First-principles data

formula, space group, case, functional, remark, result, expt.
ZrTa3C4, "I4/mmm, No. 139", "(101) surface, top layer TaC, then TaC and TaC", r²SCAN, -, E_vac − E_F 3.7 eV, -
ordered PbZr0.25Ti0.75O3, "I4mm, No. 107", "(100) surface, top layer half a plane of Pb4O4, then ZrTi3O8", r²SCAN, -, Δz of surface O (positive away from the slab center) -0.14 Å; Δz of surface Pb (positive away from the slab center) -0.09 Å, -
C-type La2O3, -, "point defect Cl_O, growth conditions giving the lowest defect formation energy", r2SCAN with HSE06 band edges, further charges may be stable, "defect formation energy ΔH_D,q (q = +1, E_F = E_V) -2.60 eV", -
C22H34Co2N2O20, P-1, "(10-1) surface, ending in H over CO and O, from the bulk band edges", r2SCAN+rVV10, -, electron affinity 3.2 eV, -
Ag2BeSiS4, "I-4, No. 82", point defect Mn_Be, r2SCAN with HSE06 band edges, further charges may be stable, no. of unpaired electrons for defect charge 0 5, -
Al2Ti7O15, "C2/m, No. 12", "(001) surface, top layer half a plane of O, then 2 O", r²SCAN, -, Δz of surface O (positive away from the slab center) -0.25 Å, -
CaV0.5Zr0.5O3, "Pnma, No. 62", random-alloy phase, r2SCAN+U, -, average V–O nearest-neighbor distance 1.96 Å; average Zr–O nearest-neighbor distance 2.08 Å, -
Cu3As0.5Fe0.5S4, "I-42m, No. 121", random-alloy phase, r²SCAN, -, enthalpy of formation -0.3 eV per atom, -
BaBiO2Cl, "Cmcm, No. 63", "(130) surface, top layer BiO2Cl, then Ba", r²SCAN, -, mean tensile surface stress (τ_11 + τ_22)/2 0.4 N/m, -
Tl2GeSe3, P-1, interstitial H, HSE06, -, trap level E_t − E_v (+1/-1) 0.99 eV; trap depth E_c − E_t (+1/-1) 0.61 eV, -
zircon (ZrSiO4), -, point defect O_i, r2SCAN with HSE06 band edges, further charges may be stable, no. of unpaired electrons for defect charge +2 0.00; no. of unpaired electrons for defect charge +1 1; no. of unpaired electrons for defect charge 0 0.00; no. of unpaired electrons for defect charge -2 0.00, -
wurtzite BeTe, P63mc, F on Te's site, HSE06, further charges may be stable, trap level E_t − E_v (+1/-1) 1.86 eV; trap depth E_c − E_t (+1/-1) 1.06 eV, -
cubic Si3N4, -, point defect Va_N, DD-RSH-CAM, -, trap level E_t − E_v (+3/+2) 1.47 eV; trap depth E_c − E_t (+3/+2) 3.92 eV; trap level E_t − E_v (+2/+1) 1.71 eV; trap level E_t − E_v (+1/0) 4.35 eV; trap depth E_c − E_t (+1/0) 1.05 eV; trap level E_t − E_v (0/-1) 4.92 eV, -
VTe4I, P-1, -, r2SCAN+rVV10, -, area-normalized exfoliation energy 18.2 meV/Å²; exfoliation energy 84 meV/atom; monolayer ionization energy 5.10 eV, -
ordered Hf0.2Zr0.8C, "I4/mmm, No. 139", "(110) surface, top layer HfZr4C5, then HfZr4C5", r²SCAN, -, surface formation energy 1.7 J m⁻², -
orthorhombic GeSe, -, "(001) surface, top layer Ge, then Se, from the bulk band edges", r2SCAN+rVV10, -, VBM depth below vacuum 4.8 eV, "GeSe (orthorhombic (GeS-type, Pnma)): ionisation energy = 5.47 eV (photoemission)"